Simulation summary

Within vdW-DF-cx, a two-dimensional crystal of Hf2ZrS6 is found to have an E_vac − E_VBM of 6.4 eV.
Within PBE, Zn3HgS4 in P3m1 (-0.75% biaxial strain in the (0001) plane) is found to have an atomic volume of 22 A^3/atom.
SrGeCO in P3m1 was studied in PBEsol (remark: without LO-TO splitting), where its highest-frequency Γ mode without LO–TO splitting equals 544 cm^-1.
body-centered cubic niobium metal (at 10 GPa) was studied in r2SCAN, where its electronic density of states near the Fermi level (within about 0.2 eV) equals 1.376 states/eV per atom and its ⟨v_F⟩ equals 6.166 10⁵ m/s.
CdHgS2 in P-4m2 (-1.5% biaxial strain in the (001) plane) was studied in Stillinger-Weber (force field) (remark: without LO-TO splitting), where its highest-frequency Γ mode without LO–TO splitting equals 372 cm^-1.
Zn3Hf in Pm-3m was studied in PET-OMAD-S (machine-learned potential), where its atomic volume equals 16 A^3/atom.
Within PBE, SnHfO4 in I4_1/a is found to have a calculated bandgap energy of 2.9 eV.
Within HSE06, a two-dimensional crystal of ScGe2SbS5 (+2% uniaxial strain along a shortest lattice vector, other dimensions held) (remark: doubtful) is found to have an electron affinity of 5.7 eV.
ZnSe in F-43m (on the lattice of ZnS) was studied in PBE, where its bulk modulus B equals 111 GPa. Experimentally, unstrained ZnSe (F-43m) has a bulk modulus of 62.5 GPa.
Within LDA, SiO2 in P6222 (-0.75% uniaxial strain along [1-100]) is found to have a calculated smallest direct gap of 5.672 eV. Experiment gives unstrained SiO2 (P42/mnm) an optical gap of 8.75 eV (single crystal, 290 K, optical absorption threshold).
Al8Se5S3 in Pm (+2.4% biaxial strain in the (001) plane, other dimensions held) was studied in GLLB-SC, where its hole eff. mass (directional harmonic avg.) equals 0.598 m0.
Within PBE+D3(BJ), cubic gallium antimonide is found to have an atomic volume of 29 A^3/atom.